DFT results

We ran DFT (PBEsol) on the (0 0 1) Ni₃Sb₄ surface (No. 12) (5.2 Å thick layer) and found that its E_vac − EF is 4.45 eV. We ran DFT (PBE) on the (112̄0) Ti₂PBr surface (No. 187) (5.0 Å thick layer) and found that its surface energy is 0.79 J/m². Experimentally, SnS2 (P-3m1) has an ionisation energy of 6.44 eV (single crystal, 300 K, slight surface contamination, possible band bending, XPS). When a two-dimensional (2D) nanosheet of 2H-tin(IV) sulfide (No. 164) (3-layer stack) is calculated with HSE06@PBE, the E_vac − E_VBM is 7.23 eV. We ran DFT (r2SCAN) on the (101) surface of Ca3Cu2O4Cl2 (I4/mmm) (7.6 Å film) and found that its E_vac − EF is 5.40 eV. In experiments on In (I4/mmm), the volume is 26.02 Å³/atom (diffraction). When In (Im-3m) is calculated with DFT (PBE), the atomic volume is 27.8 Å³/atom. We ran DFT (PBEsol) on Y2Hf2O7 (C2/m) and found that its a-axis lattice constant is 6.858 Å, its unit-cell parameter b is 9.419 Å, its c-axis length is 5.516 Å, its density is 6.118 g/cc, its average nearest-neighbour interatomic distance is 2.009 Å and its conventional unit cell angle β is 99.85 °. We ran PBE+D3(BJ)+SOC on GaAl₃B₂As₆ (No. 8) (remark: doubtful: it includes the strain energy of another functional's geometry) and found that its formation enthalpy is -0.14 eV per atom. We ran DFT (PBEsol) on the (0 1 0) titanium monosilicide surface (No. 65) (8.2 Å thick layer) and found that its E_vac − EF is 3.66 eV.